r²SCAN gives Li₂InBiTe₄ (space group P2/m, No. 10) a V/N of 28.7 Å^3/atom. HSEsol gives Mg₂YSi₂ (space group P4/mmm, No. 123) (under biaxial strain of -1.6% in the (001) plane) a V/N of 19.2 Å^3/atom. Tersoff (force field) gives SiGe (space group P6̄m2, No. 187) a V/N of 21.3 Å^3/atom. MACE-MPA-0 (machine-learned potential) gives MgLaNi₂P₂ (space group P3̄m1, No. 164) a V/N of 16.5 Å^3/atom. PET-OMat-S (machine-learned potential) gives Ni₂AuGa (space group P4/mmm, No. 123) a V/N of 13.3 Å^3/atom. When Mg2Ga (P-62c) is measured, the volume is 20.15 Å³/atom (diffraction). TM gives Mg₂Ga (space group P6̄2m, No. 189) a V/N of 19.3 Å^3/atom. PBEsol predicts that LaCuO (space group P4/nmm, No. 129) has a V/N of 19.2 Å^3/atom. LC-ωPBE predicts that CdBeZn₂S₄ (space group P3m1, No. 156) has a V/N of 19.1 Å^3/atom. Experimentally, Cu2ZnSnS4 (I-4) has a volume of 20.02 Å³/atom (293 K, diffraction). HSE06 gives Cu2ZnSnS4 (space group P-42m) a V/N of 20.2 Å^3/atom. Experimentally, unstrained GaAs (F-43m) has a volume of 22.59 Å³/atom (diffraction). SG4 predicts that zinc blende GaAs (space group F4̄3m, No. 216) (uniaxially strained by +2.4% along [111]) has a V/N of 22.9 Å^3/atom. LDA gives InAl₂P₂N (space group I4̄m2, No. 119) a V/N of 17.2 Å^3/atom. PBEsol gives InGeSb (space group Cm, No. 8) a V/N of 23.7 Å^3/atom.